We ran GGA-PBE on VMnP (space group P4/nmm, No. 129) (+3% biaxial strain in the (110) plane, other dimensions held) (remark: doubtful) and found that its density of states N(E) averaged over approximately E_F ± 0.2 eV is 0.834 states/eV per atom, its degree of spin polarisation around E_F is -31.85 %, its largest atomic spin magnetic moment is 1.690 μB, its total energy per atom referenced to zero strain is 31.63 meV atom⁻¹ and its average in-plane normal stress (+ tensile, − compressive) is 12.77 GPa.

We ran GGA-PBE on a 2D sheet of InS and found that its calculated VBM–CBM gap is 2.07 eV.

When spinel CoCr2O4 (space group Fd-3m, No. 227) is calculated with GGA-PBEsol, the largest atomic spin magnetic moment is 2.702 μB.

We ran GGA-PBE on Sc4InN5 (space group Immm, No. 71) (+1.6% biaxial strain in the (010) plane) and found that its a-axis length is 3.274 angstrom, its b lattice parameter is 4.499 angstrom, its c-axis length is 16.30 angstrom, its ρ is 5.045 g/cm³, its average distance from each atom to its closest neighbor is 2.246 angstrom and its shortest Sc nearest-neighbour distance is 2.240 angstrom.

When SrGeTeS6 (space group P-31c, No. 163) is calculated with GGA-PBE (remark: doubtful: the gap is so narrow that the bands may be inverted), the electron effective mass is 0.22 mₑ.

We ran AM05 on Na2GeO3 (space group Cmc2_1, No. 36) (at 10 GPa) and found that its atomic volume is 12.3 Å³ per atom. In experiments on Na2GeO3 (Cmc21) at ambient pressure, the volume is 13.83 Å³/atom (diffraction).

We ran r²SCAN on Hf3Ti3C4 (space group P3m1) and found that its density of states N(E) averaged over approximately E_F ± 0.2 eV is 0.365 states/eV per atom.

When Ca2MgPbGe2 (space group I-4, No. 82) is calculated with MACE-MPA-0 (machine-learned potential), the atomic volume is 28.4 Å³ per atom.

When MnO2 (space group Pnnm, No. 58) is calculated with GGA-PBE, the calculated VBM–CBM gap is 0.00 eV. In the lab, MnO2 (P42/mnm) shows a band gap of 0.26 eV (powder).

When Nb2VN3 (space group P-6m2, No. 187) is calculated with HSE06, the calculated VBM–CBM gap is 0.00 eV.

We ran GGA-PBEsol on BaMnSb2 (space group I4/mmm, No. 139) and found that its atomic volume is 28.8 Å³ per atom. Experiment gives BaMnSb2 (I4/mmm) a volume of 31.22 Å³/atom (diffraction).

We ran PBE+U on CsRbCo2F8 (space group P4/nmm) and found that its atomic volume is 16.4 Å³ per atom.

When La2ZnTi3O10 (space group I-4m2, No. 119) (-0.8% biaxial strain in the (110) plane) is calculated with GGA-PBE, the perpendicular strain ε_⊥ along the (110) normal is 0.603 %.

When a 2D sheet of Hf3SnSSe7 is calculated with BLYP, the IP is 5.48 eV.

When O3-NaTiS2 (space group R-3m) is calculated with r²SCAN, the density of states N(E) averaged over approximately E_F ± 0.2 eV is 0.317 states/eV per atom, the ⟨v_F⟩ is 2.542 10⁵ m/s, the degree of spin polarisation around E_F is 85.67 % and the largest atomic spin magnetic moment is 0.828 μB.

When Hf4WC5 (space group R-3m, No. 166) (+2.4% uniaxial strain along [0001]) is calculated with r²SCAN, the calculated VBM–CBM gap is 0.00 eV.